Simulation summary

Crystal; Symmetry; System; Method; Remark; Result; experimental value
Li2AgSn; Fm-3m; -; LDA; doubtful; density of states within about 0.4 eV of the Fermi energy 0.276 states/eV per atom; -
GaB2N3; Imm2; (100) surface plane, 8.2 Å slab; HSE06@PBE; -; computed direct band gap 3.764 eV; -
ordered W0.4Mo0.6N; P-6m2; neutral vacancy on the Mo sublattice (site 1 of 2), relative to the pure elements, supercell of 40 atoms; PBEsol; -; energy of formation 0.1 eV; -
chalcopyrite MgSiN2; I-42d; (110) surface plane, 9.8 Å slab; PBEsol; -; computed direct band gap 2.819 eV; MgSiN2 (Pna21): smallest direct gap 6.35 eV (film, optical transmittance)
SnGeSi2O8; P1; -; PBE+D3(BJ); doubtful; mh* (harmonic average over directions) 5.143 m₀; -
ordered GaSe0.5S0.5; C2/m; isolated sheet, 1 ML; PBE+D3(BJ); -; formation enthalpy -0.6 eV/atom; -
AlBNP; P3m1; neutral vacancy on the N sublattice, -1% biaxial epitaxial strain on (0001) (ordered-phase indexing), 36-atom simulation cell, elemental phases as reference; MACE-MPA-0 (machine-learned potential); -; energy of formation 3.5 eV; -
LaYAl2O6; Imm2; substitutional Sc on the La site, on 1 of 4 sublattice sites; PET-OMAD-S (machine-learned potential); -; substitution energy -1.6 eV; -
YNbO4; P2_1; neutral vacancy on the O sublattice (site 1 of 4), relative to the pure elements, supercell of 24 atoms; MACE-MPA-0 (machine-learned potential); -; energy of formation 4.6 eV; -
In5GaSe4S2; Cm; sheet, 2 layers; PBE+D3(BJ); -; "mean nearest-neighbour distance 2.550 angstrom; thickness between the outermost atoms 13.73 angstrom; mean interlayer spacing ⟨d⟩ 8.221 angstrom"; -
hexagonal BaVS3; P6_3/mmc; -; r2SCAN; -; magnetization M 0.2 μB per atom; -
Ba2NbTiO6; P4/mmm; neutral vacancy on the Ba sublattice, cell size N_atoms = 30; PBEsol; -; "mean outward relaxation of the nearest neighbours around the defect 0.041 angstrom; largest atomic shift in the host crystal 0.190 angstrom"; -